{"compound": "TiCu₅ intermetallic", "space_group": "Cmmm, orthorhombic", "method": "DFT (r2SCAN)", "E_form [eV/atom]": 0.01}
{"compound": "barium titanium sulfide Ba₃Ti₂S₇", "space_group": "I4/mmm, tetragonal", "method": "DFT (r2SCAN)", "softest optical mode frequency at q = 0 (negative if unstable) [1/cm]": -110.0}
{"compound": "arsenic monoxide", "space_group": "P1̄, triclinic", "method": "rVV10", "average volume per atom [Å³ per atom]": 15.9}
{"compound": "In₃Al₂PSb₄", "space_group": "R3m, rhombohedral", "system": "+3% biaxial strain parallel to (0001), zero out-of-plane strain", "method": "optB88-vdW", "strain energy E_s [meV/atom]": 18.16, "mean in-plane stress (negative in compression) [GPa]": 2.785}
{"compound": "La3In2", "space_group": "Immm", "method": "PET-OMAD-S (machine-learned potential)", "E_form [eV/atom]": -0.50}
{"compound": "InAl4P4As", "space_group": "R3m", "method": "PET-MAD-S 1.6+D3(BJ) (machine-learned potential)", "average volume per atom [Å³ per atom]": 21.7}
{"compound": "La₂AgAu intermetallic", "space_group": "R3̄m, rhombohedral", "method": "hybrid DFT (HSE06)", "D(E) averaged from about 0.2 eV below to about 0.2 eV above E_F [states/eV per atom]": 1.014, "⟨v_F⟩ [10⁵ m/s]": 2.981, "elastic constant C11 [GPa]": 48.12, "elastic constant C12 [GPa]": 37.24, "elastic constant C13 [GPa]": 43.44, "elastic constant C33 [GPa]": 67.89}
{"compound": "ZnCN2", "space_group": "R-3m", "method": "evGW0@r2SCAN", "calculated VBM–CBM gap [eV]": 4.14, "measured": "ZnCN2 (I-42d): band gap = 4.32 eV (indirect gap)"}
{"compound": "In₂Al₂AsBi₃", "space_group": "P3m1, trigonal", "method": "vdW-DF3-opt1", "E_form [eV/atom]": -0.01}
{"compound": "TaNb₃C₂Sb₂", "space_group": "P3m1, trigonal", "method": "DFT (r2SCAN)", "E_form [eV/atom]": -0.47}
{"compound": "calcium gold selenide CaAu₂Se₂", "space_group": "P3̄m1, trigonal", "method": "MACE-MPA-0 (machine-learned potential)", "E_form [eV/atom]": -0.68}
{"compound": "RbAgSb2S4", "space_group": "C2", "method": "MACE-MPA-0 (machine-learned potential)", "average volume per atom [Å³ per atom]": 33.0}
{"compound": "BAl₄Sb₅", "space_group": "I4̄, tetragonal", "method": "evGW0@r2SCAN", "calculated minimum direct energy gap [eV]": 2.127}
{"compound": "cesium sodium indium chloride CsNa₂InCl₆", "space_group": "R3, rhombohedral", "method": "PET-OMat-S (machine-learned potential)", "softest optical mode frequency at q = 0 (negative if unstable) [1/cm]": 30.91}
{"compound": "Cs₂FBr", "space_group": "R3̄m, rhombohedral", "method": "SG4", "calculated VBM–CBM gap [eV]": 4.49}
{"compound": "SrCdAg₅ intermetallic", "space_group": "I4̄m2, tetragonal", "method": "PET-OMat-S (machine-learned potential)", "softest optical mode frequency at q = 0 (negative if unstable) [1/cm]": 55.93}